First-principles data

[r2SCAN+rVV10] Ni2BiLaO6 [C2/m]: magnetic moment = 0.00 μ_B/atom
[DFT (r2SCAN)] PtFe4P [P-3m1]: volumetric mass density = 10.06 g cm⁻³, energy above the lowest-energy combination of other phases = 176 meV atom⁻¹, E_coh = 4.74 eV per atom, Fermi-level density of states = 0.41 per eV per atom
[r2SCAN+U] VSbOF5 [I4mm]: ΔEf = -2.59 eV per atom
[DFT (r2SCAN)] BiBaCs [Pnma]: magnetic moment = 0.00 μ_B/atom
[hybrid DFT (HSE06)] Mg(BF4)2 [C2/m]: calculated smallest valence-to-conduction band separation at the same k-point = 10.94 eV
[hybrid DFT (HSE06)] AlSrSiH [P3m1]: calculated band gap = 1.15 eV [lab value: optical gap = 0.63 eV (at an unstated temperature, by optical absorption)]
[DFT (r2SCAN)] NaLi2Cl3 [P42/mnm]: atomic volume = 23.9 Å3/atom
[r2SCAN+rVV10] Cr2MnTl2O6 [P2_1/c] (remark: the magnetic order is undecided): magnetic moment = 0.00 μ_B/atom
[HSE06+D3] CsLa2Cl5 [I4/mcm]: calculated band gap = 0.83 eV
[vdW-DF3-opt2] ThLaI4 [Pmma] (remark: the magnetic order is undecided): magnetic moment = 0.11 μ_B/atom
[r2SCAN+rVV10] Cr2BaAs2 [I4/mmm]: magnetic moment = 0.00 μ_B/atom
[DFT (r2SCAN)] NiBaN [Pnma]: maximum local magnetic moment = 0.49 μB, μ0M = 0.00 T, magnitude of the spin polarization at the Fermi level = 0.0 %, energy gain of the FM state over the most stable alternative spin configuration = -23 meV per magnetic atom